First-principles data

Compound	Space group	Case	Functional	Remark	Theoretical band gap [eV]	experiment
Cr₃GaB₄	Pmmm, No. 47	-	LDA	-	0.0	-
SnCO₄	I4̄, No. 82	-2.4% isotropic strain within the (001) plane	PBE0@PBE	-	5.1	-
BAl3N4	Pm	-	GGA-PBEsol	-	4.2	-
GeSiS4	I-4	-	GLLB-SC	-	3.9	-
Mg₂Cd₃Hg₃Se₈	P222, No. 16	-	r²SCAN	-	0.8	-
CoPd	R3̄m, No. 166	-	PW91	-	0.0	Pd0.5Co0.5 (alloy): band gap 0 eV (metallic, no gap)
h-scandium nitride	-	-	GW (G₀W₀@PBE)	-	1.4	ScN (Fm-3m): band gap 0.9 eV
MoSSe	P6₃mc, No. 186	-	HSE06@PBE	doubtful: the k-points may have missed a band edge, or a crossing of bands	1.1	MoSSe (P3m1): optical gap 1.68 eV (film, 1 layer, photoluminescence)